Computed values

* TiTaRu2 (P4/mmm), (110) surface, 4.3 Å film: AM05 (remark: doubtful) density of states N(E) averaged over approximately EF ± 0.2 eV 0.756 states/eV per atom
* Ti₃V₂Si₃ (P6₃/mcm), Mo_{V}, 1 in every 8 substituted: LDA energy of substitution 0.32 eV
* ordered TaAs₀.₅P₀.₅ (P-6m2): PBE K0 187 GPa
* Hg₂ZnSeTe₂ (I-4m2), (100) slab, 6.7 Å thick: LDA (remark: doubtful: it includes the strain energy of another functional's geometry) surface energy γ 0.37 J m-2
* HfSn2S5Se (Cm): PET-OMat-S+D3(BJ) (machine-learned potential) mean atomic volume 22.9 Å3/atom
* CuZnS₂ (Pmc2₁), (010) slab, 6.5 Å thick: PBE+D3 calculated E_gap 0.00 eV
* CsCl-type AlRu, Mn_{Ru}, 1 in every 16 substituted: PBE (remark: doubtful) density of states N(E) averaged over approximately EF ± 0.4 eV 0.681 states/eV per atom, total spin magnetic moment of the cell 3.086 μB, maximum spin magnetic moment on a single atom 2.978 μB
* BaSrFe₄P₃Br₃ (Amm2): r2SCAN density of states N(E) averaged over approximately EF ± 0.4 eV 0.402 states/eV per atom, spin polarization near EF -31.06 %, maximum spin magnetic moment on a single atom 2.856 μB
* magnesium silicon nitride (P3m1), (11-20) slab, 7.7 Å thick: PBEsol surface energy γ 1.04 J m-2
* NbMnP (Pnma): r2SCAN density of states N(E) averaged over approximately EF ± 0.4 eV 0.669 states/eV per atom, spin polarization near EF -19.08 %, maximum spin magnetic moment on a single atom 1.858 μB [measured: ordered moment = 1.2 μB (for Mn)]
* TiTaNbC₃ (P3m1), neutral V_{Ta}, pure-element reservoirs, 24-atom supercell: PBEsol formation energy E_f 6.03 eV
* Ga₂AlSb₃ (P3m1), (11-20) slab, 6.5 Å thick: LDA ⟨dNN⟩ 2.630 angstrom, height difference between the highest and lowest nuclei in the film 4.872 angstrom, shortest interatomic distance d_min 2.612 angstrom
* C16 Zr2Ni (I4/mcm), (101) surface, 6.1 Å film: PW91 (remark: doubtful: it includes the strain energy of another functional's geometry) surface energy γ 1.92 J m-2
* rock-salt NaCl (Fm-3m), (001) surface, 14.0 Å film: LDA (remark: doubtful: it includes the strain energy of another functional's geometry) surface energy γ 0.25 J m-2 [measured: surface energy = 0.3 J/m² ((001) face, extrapolated to 0 K, cleavage or contact angle)]
* GaAlAsP (I212121): SevenNet-l3i5 (machine-learned potential) K0 73 GPa
* Zn₈SeS₆O (F-43m): MACE-MPA-0 (machine-learned potential) mean atomic volume 19.5 Å3/atom
* CoNi3 (I4/mmm), neutral Co-on-Ni antisite (site 1 of 2), 32-atom cell: PBEsol average outward displacement of the defect's nearest neighbors -0.005 angstrom, largest displacement of a host atom 0.007 angstrom
* CdZn₁₁ (Pmm2): PBE length of lattice vector a 2.804 angstrom, b 13.83 angstrom, lattice parameter c 4.859 angstrom
* MoSeTe (R3m), sheet, 1 layer: SevenNet-0+D3(BJ) (machine-learned potential) energy of cleavage 0.55 J m-2
* InGaO3 (R-3): PBE0@PBE calculated E_gap 3.64 eV [measured: InGaO3 (β-Ga2O3 type, C2/m): band gap = 3.3 eV (approximate)]
* Al₃P₂As (P1), Ge_{As} (site 1 of 2), 1 in every 4 substituted: PBE energy of substitution 1.89 eV
* dinickel germanide (P6₃/mmc), (11-20) slab, 4.0 Å thick: MACE-MPA-0 (machine-learned potential) surface energy γ 1.29 J m-2
* antifluorite lithium sulfide (Fm-3m): r2SCAN mean atomic volume 15.3 Å3/atom [measured: volume = 15.62 Å³/atom (diffraction)]
* MgCdZn2O4 (Cm): PBEsol lowest ω_opt(Γ) (< 0 if imaginary) 67.48 cm⁻¹